Within r2SCAN, MgGaPd2 (Fm-3m) is found to have a mean atomic volume of 14.9 Å3/atom.

MgGeP2 (I-42d) was studied in SevenNet-0+D3(BJ) (machine-learned potential), where its formation energy per atom equals -0.30 eV per atom.

Pb2GeSn (P3m1) was studied in vdW-DF3-opt1, where its near-Fermi-level density of states (DOS, window half-width ≈ 0.2 eV) equals 0.231 states/eV per atom.

Y2LuAlO6 (R-3) was studied in r2SCAN, where its CBM effective mass equals 0.58 m₀.

Within SevenNet-l3i5 (machine-learned potential), YAP (AlO3Y) (+2.4% uniaxial deformation along [100]) is found to have a mean atomic volume of 10.6 Å3/atom. When unstrained AlO3Y (P63/mmc) is measured, the volume is 12.34 Å³/atom (diffraction).

Ca3O7Ti2 (I4/mmm) (at the lattice parameters of Sr3Ti2O7) was studied in RS-DDH, where its calculated Eg^dir equals 4.160 eV. In experiments on unstrained Ca3O7Ti2 (Cmc21), the band gap is 3.94 eV (single crystal, 300 K, optical absorption).

Al2Si2Ti (P-3m1) (at the lattice parameters of ScAl2Si2) was studied in vdW-DF-cx, where its calculated bandgap energy equals 0.00 eV.

Within PET-OMat-S (machine-learned potential), As4CdGe2Mg (I-4) (under 2 GPa pressure) is found to have a mean atomic volume of 25.0 Å3/atom.

HgMg3Te4 (Amm2) was studied in HSE06, where its calculated bandgap energy equals 1.70 eV.

Within HSE06, Ca2ZnNiRu (Cm) is found to have a net magnetization of 0.23 μB per atom.

Within SevenNet-l3i5 (machine-learned potential), GeNi6Si2 (P-6) (remark: doubtful: it relaxed to a cell whose proportions differ from the given one's by over 8%) is found to have a VRH shear modulus G of 41.47 GPa, a polycrystalline Young's modulus (Hill) of 114.9 GPa, a single-crystal elastic constant C11 of 255.4 GPa, a single-crystal elastic constant C12 of 144.8 GPa, a single-crystal elastic constant C13 of 163.5 GPa and a single-crystal elastic constant C33 of 157.3 GPa.

GaIrTiZn (F-43m) was studied in LDA, where its formation energy per atom equals -0.54 eV per atom.

HgMg3STe3 (C2) (at the lattice parameters of HgMn3STe3) was studied in PBEsol, where its average distance from each atom to its closest neighbor equals 2.542 Å and its average distance from the Mg site to its first coordination shell equals 2.563 Å.

Within r²SCAN+rVV10, Hf2S2Se4V (C2) (at the lattice parameters of SnHf2S2Se4) is found to have a near-Fermi-level density of states (DOS, window half-width ≈ 0.2 eV) of 0.368 states/eV per atom, a DOS spin polarization near EF of 71.78 % and a largest local magnetic moment (spin contribution) of 1.464 Bohr magnetons.

CaMgPSbSr (Cmc21) was studied in PET-OMAD-S (machine-learned potential), where its VRH shear modulus G equals 25.90 GPa, its polycrystalline Young's modulus (Hill) equals 63.81 GPa, its Voigt-Reuss-Hill Poisson ratio ν_VRH equals 0.232, its polycrystalline P-wave velocity equals 4.514 km s⁻¹, its transverse acoustic velocity vT in polycrystalline form equals 2.667 km s⁻¹ and its elastic-constant Debye temperature TD equals 290.4 K.

Within r2SCAN, cubic SiSr2 (-0.8% biaxial strain parallel to (001)) is found to have a theoretical density of 3.081 g/cc, an average distance from each atom to its closest neighbor of 3.290 Å, a minimum distance from Sr to its nearest neighbors of 3.290 Å, a distance from Sr to its farthest first-shell neighbor of 3.290 Å and an ε⊥ (normal to the (001) plane) of 0.267 %.